DFT (PBEsol) gives Zn3Be2Se3Te2 (#160) a volume of 22.3 Å³/atom.
MS1 gives HfS (I41md) a volume of 16.9 Å³/atom.
MACE-MPA-0 (machine-learned potential) gives Pd3Eu2 (#71) a volume of 23.2 Å³/atom.
SevenNet-0 (machine-learned potential) gives ZrCaP2O8 (#164) a volume of 13.8 Å³/atom.
PET-OMAD-S+D3(BJ) (machine-learned potential) predicts that In2CuAuTe4 (#121) has a volume of 30.1 Å³/atom.
Experimentally, NbO (Pm-3m) has a volume of 12.44 Å³/atom (diffraction). DFT-LDA predicts that NbO (#221) has a volume of 12.1 Å³/atom.
HSE06 hybrid DFT gives CuNO3 (#167) a volume of 10.8 Å³/atom.
SevenNet-0 (machine-learned potential) predicts that GeTiO4 (#9) has a volume of 21.6 Å³/atom.
DFT (PBEsol) gives SnMoS4 (#82) a volume of 27.3 Å³/atom.
r2SCAN+D3(BJ) predicts that HfSrSi2O7 (#63) has a volume of 12.8 Å³/atom.
HSE06 hybrid DFT gives Sn2PdSrSi (#107) a volume of 23.3 Å³/atom.
Experiment gives PbBaF6 (R-3m) a volume of 15.08 Å³/atom (diffraction). DFT-LDA predicts that PbBaF6 (#166) has a volume of 14.8 Å³/atom.
PET-MAD-S 1.6 (machine-learned potential) gives AlGa3Sr2 (#8) a volume of 23.9 Å³/atom.
SevenNet-l3i5 (machine-learned potential) gives CdMg2BeTe4 (#111) a volume of 31.9 Å³/atom.
r2SCAN+rVV10 predicts that L10 AlMn has a volume of 13.3 Å³/atom.
Experiment gives unstrained BP (F-43m) a volume of 11.77 Å³/atom (diffraction). r2SCAN meta-GGA predicts that wurtzite BP (P63mc) (-0.8% uniaxial strain along [0001]) has a volume of 11.6 Å³/atom.